Calculated properties

| compound | space group | system | method | result | lab value |
|---|---|---|---|---|---|
| CoPdNi2 | Cm | - | r2SCAN | unit cell dimension a 4.466 angstrom; length of lattice vector b 2.579 angstrom; lattice constant c 8.368 angstrom | - |
| MnCo2Al | Fm-3m | Si substituting for Al, 1 in 8 | r2SCAN | unit cell dimension a 5.650 angstrom; ⟨dNN⟩ (dopant site, 8-fold coordination) 2.397 angstrom; change in average atomic volume -0.602 % | - |
| CY2 electride | No. 166 | - | r2SCAN | unit cell dimension a 3.618 angstrom; lattice constant c 18.39 angstrom | a = 3.616, c = 17.965 Å |
| Ag3Br2Cl2 | No. 2 | - | r2SCAN | unit cell dimension a 4.040 angstrom; length of lattice vector b 6.565 angstrom; lattice constant c 6.730 angstrom; crystal density 5.356 g/cc; mean nearest-neighbour (NN) spacing 2.609 angstrom; min. internuclear distance 2.575 angstrom | - |